Calculated properties

crystal & symmetry & case & functional & remark & result & experiment \\
\hline
ZnV2O6 & Pbcn & - & r²SCAN & - & magnetization M 0.00 Bohr magnetons per atom & - \\
SrSeO4 & P21/c & - & r2SCAN+rVV10 & - & theoretical density 4.47 g/cm^3; E_compound − E_competing phases -143 meV atom⁻¹; cohesive energy 4.59 eV atom⁻¹ & density = 4.23 g/cm³ (monoclinic) \\
Zr5Al3N & P63/mcm & - & r²SCAN & - & formation enthalpy -0.80 eV atom⁻¹ & - \\
AgGaTe2 & I-42d & temperature: 300, mass of: Ag, mass: 6.9 & Boltzmann equation in r2SCAN, with Ag's mass set to 6.9 & - & relative coherence contribution to the lattice thermal conductivity at 300 K (BTE, r2SCAN, one element's mass changed) 1.92 %; r2SCAN BTE 4ph share of heat-carrying phonon scattering at T = 300 K with mass substitution on one element 23.0 %; Λ50 at 300 K (phonon BTE, r2SCAN, mass of one element changed) 55.3 nm; a-axis lattice thermal conductivity κ_lat at 300 K with mass substitution on one element (r2SCAN, phonon BTE) 4.17 W m-1 K-1; b-direction κph at 300 K from the Peierls–Boltzmann equation at the r²SCAN level, with one element assigned a different atomic mass 4.17 W m-1 K-1; c-axis lattice thermal conductivity at 300 K from the Boltzmann transport equation in r2SCAN with the atomic mass of one element altered 3.89 W m-1 K-1 & - \\
GaAlSb2 & R3m & - & r2SCAN with the gap of HSE06, with independent particles & - & n_max at 1550 nm 3.54 & - \\
delafossite CuRhO2 & R-3m & - & r2SCAN+U & - & shear modulus G 46 GPa; Young's modulus E 127 GPa & - \\
Sr2Zn5Al5 & Pmmm & - & r2SCAN with the coupling to phonons & - & r2SCAN electronic specific heat coefficient γ, including any spin-orbit correction 13.46 mJ/(mol K²) & - \\
HfZr2C3 & P-3m1 & - & phonons alone in r2SCAN, at 300 K & - & electron mean free path λ at 300 K (r2SCAN) 21.7 nm & - \\
Ca2Ru3O8 & C2/m & - & HSE & - & computed band gap 1.77 eV & - \\
Mn3WO6 & R-3 & gap: HSE06, wavelength: 589, thickness: 500 & r²SCAN & - & computed Kane energy parameter of the lowest vertical band-to-band transition 0.05 eV & - \\
TiS2 & R-3m & (0001) surface & r2SCAN+rVV10 & - & IP 6.08 eV & - \\
Zr3N4 & Pnma & - & r2SCAN+rVV10 & - & shear modulus G 100 GPa; Young's modulus E 258 GPa & Zr3N4 (Pnma): Young's modulus = 171.5 GPa (film, mean of five paired hardness and modulus readings) \\
SrAl2Sb2O7 (0001) & R32 & - & r2SCAN+rVV10 & may be polar & surface energy σ 2.03 J/m2 & - \\
CsHoZnTe3 & Cmcm & - & HSE & - & lattice thermal conductivity κa at 300 K (Boltzmann transport, HSE06 hybrid functional) 1.27 W m-1 K-1; BTE-calculated LTC along the b axis at 300 K using HSE06 0.28 W m-1 K-1; lattice thermal conductivity along the c axis at 300 K (BTE, HSE06) 0.70 W m-1 K-1; phonon MFP at 50% of cumulative κL at 300 K from the HSE06 Boltzmann transport equation 9.5 nm; orientation-averaged phonon thermal conductivity at 300 K excluding phonon-isotope scattering (BTE with the HSE06 hybrid functional) 0.76 W m-1 K-1; 4ph share of the total scattering rate of heat-carrying phonons at 300 K (HSE06 phonon BTE) 17.1 % & - \\
BaLaSn & I4/mmm & - & Meep, on r2SCAN & - & dense-line contrast of the mask 93.7 %; mask-induced best-focus difference between two pitches 16.4 nm & - \\
HgZn2Se3 & Imm2 & - & r2SCAN+rVV10 & - & shear modulus G 23 GPa; Young's modulus E 61 GPa & - \\